First-principles data

crystal  symmetry  case  functional  remark  result  experimental value
Hf2TiS6 (hafnium titanium sulfide)  P-3m1  under biaxial strain of +0.8% in the (0001) plane  optB88-vdW  -  hole effective mass (harmonic mean over directions) 0.610 m_0  -
YScAl2N4 (yttrium scandium aluminum nitride)  Pmm2  under biaxial strain of -1.5% in the (100) plane  PBE  -  effective mass of electrons 0.36 m_0  -
Ge2As2Te5  P-3m1  P-3m1 atomic arrangement with 43% mixed pairs  LDA  -  DOS near E_F (about ±0.4 eV) 0.167 states/eV per atom  -
ordered Ge0.125Si0.875C  P3m1  -  r2SCAN  -  calculated bandgap energy 2.32 eV  -
ZrSiC2  P63mc  -  HSE06@PBE  -  calculated bandgap energy 1.37 eV  -
Zn4S3Se  P3m1  +0.5% biaxial strain in the (0001) plane  Stillinger-Weber (force field)  -  V/N 20.7 Å³ per atom  -
AlB3N4  Pmm2  under 4.5 GPa pressure  rev-vdW-DF2  -  length of lattice vector a 2.617 Å; cell parameter along the b axis 5.780 Å; unit-cell parameter c 9.358 Å; theoretical density 2.708 g/cm3; mean nearest-neighbour distance 1.476 Å; min. B–1NN distance 1.412 Å  -
CsGeBrI2  Cm  -  PBE  -  polycrystalline transverse sound velocity 0.992 km s⁻¹; Θ_D (elastic) 92.30 K  -
ordered Hf0.5Zr0.5N  C2/m  R-3m-ordered  PBEsol  -  DOS near E_F (about ±0.4 eV) 0.306 states/eV per atom; E − E(C2 ordering) -2.960 meV/atom  -
ordered ZnSi0.5Ge0.5N2  Pc  under biaxial strain of +2% in the (001) plane  HSE06@PBE  -  calculated direct band gap 3.945 eV  -
CdHgSSe  Pmm2  -  r2SCAN  -  longest S bond length in the first coordination shell 2.586 Å  -
ordered Mg0.5Zn0.5Te  P3m1  under biaxial strain of +2.4% in the (0001) plane  GLLB-SC  -  effective mass of electrons 0.16 m_0  -
rock salt gallium(III) nitride  Fm-3m  -  SCAN  -  V/N 9.4 Å³ per atom  GaN (P63mc): volume 11.52 Å³/atom (diffraction)
MnAs2O6  P-31m  -  PBE  -  length of lattice vector a 4.885 Å; unit-cell parameter c 4.737 Å; theoretical density 5.102 g/cm3; mean nearest-neighbour distance 1.908 Å; min. As–1NN distance 1.868 Å; longest As bond length in the first coordination shell 1.868 Å  a = 4.796, c = 4.692 Å (neutron powder diffraction)
W3ReS6Se2  P3m1  -  LDA  -  DOS near E_F (about ±0.4 eV) 0.221 states/eV per atom  -
AgCl  F-43m  -  PBEsol  doubtful  static ε_r 6.9  AgCl (Fm-3m): static permittivity 11.2 (298 K)
ordered Si0.5Ge0.5  P-3m1  -1.5% axial strain in the [0001] direction  Tersoff (force field)  without LO-TO splitting  highest-frequency Γ mode without LO–TO splitting 517 cm⁻¹  Si0.5Ge0.5 (diamond-type random alloy, Fd-3m): highest zone-centre phonon 490 cm⁻¹ (film, 300 K, Raman scattering)
body-centered cubic tantalum metal  -  -  EAM (force field)  -  V/N 18.0 Å³ per atom  volume 18.01 Å³/atom (diffraction)
TlNaF2 (thallium sodium fluoride)  R-3m  -  SevenNet-0+D3(BJ) (machine-learned potential)  -  V/N 16.4 Å³ per atom  -
VRuNb2O8 (vanadium ruthenium niobium oxide)  Immm  under biaxial strain of +1% in the (001) plane  PBEsol  doubtful  length of lattice vector a 5.962 Å; cell parameter along the b axis 6.703 Å; unit-cell parameter c 6.652 Å; theoretical density 5.820 g/cm3; mean nearest-neighbour distance 1.977 Å; min. Ru–1NN distance 1.997 Å  -
beta-carborundum  -  -  LDA  doubtful: it includes the strain energy of another functional's geometry  ΔE relative to P-6m2 -2104 meV/atom  -
YAlS3 (yttrium aluminum sulfide)  P63/mmc  under 2.5 GPa pressure  PBEsol  -  V/N 20.9 Å³ per atom  -
TiAl12 intermetallic  Im-3  -  WC  -  DOS near E_F (about ±0.4 eV) 0.540 states/eV per atom  -
PbSn4Se5 (lead tin selenide)  I4/mmm  +2.25% axial strain along [100] at fixed cross-section  vdW-DF-C09  -  energy relative to the unstrained structure 4.095 meV/atom; uniaxial stress (+ tensile, − compressive) 2.030 GPa  -
PbSnSeTe  R3m  at 3 GPa  PBEsol  doubtful: the gap is so narrow that the bands may be crossed or inverted  calculated bandgap energy 0.10 eV  -
Sn5ZnO6  Pmm2  -  r²SCAN+D3(BJ)  -  length of lattice vector a 3.795 Å; cell parameter along the b axis 11.43 Å; unit-cell parameter c 4.738 Å; theoretical density 6.101 g/cm3; mean nearest-neighbour distance 2.136 Å; min. Zn–1NN distance 1.978 Å  -
Cu2AsCl  P3m1  -  MACE-MPA-0 (machine-learned potential)  -  softest optical mode frequency at q = 0 (negative if unstable) 33.36 cm⁻¹  -
H-phase Ti2AlC  -  -  r2SCAN  -  softest optical mode frequency at q = 0 (negative if unstable) 99.98 cm⁻¹  -
KCdSb (potassium cadmium antimonide)  P4/nmm  under biaxial strain of -1% in the (001) plane  PBEsol  without LO-TO splitting  highest-frequency Γ mode without LO–TO splitting 148 cm⁻¹  -
RhCo2  P-3m1  -  r²SCAN+rVV10  -  DOS near E_F (about ±0.2 eV) 1.010 states/eV per atom; average electron speed at the Fermi level 3.663 10⁵ m/s; spin polarization near E_F -68.99 %; maximum spin magnetic moment on a single atom 1.970 μ_B  -
TiWAl intermetallic  Fmm2  -  PBE  -  V/N 16.1 Å³ per atom  -
α-Sr2CrO4  I4/mmm  -  vdW-DF-cx  -  magnetization M 0.28 μB per atom  -